Benchmark for MoAlB (Cmcm)

Density
- calculated, GGA-PBE: 6.02 g/cm³
- expt.: 6.373 g/cm³

Formation energy
- calculated, GGA-PBE: -0.057 eV/atom
- expt.: -132 kJ/mol, or -0.456 eV/atom (formation enthalpy, layered orthorhombic MoAlB, ceramic, 298 K, thermal analysis and calorimetry with literature data for MoB and Al)

Volume
- calculated, GGA-PBE: 12.3 Å³/atom
- expt.: 11.61 Å³/atom (diffraction)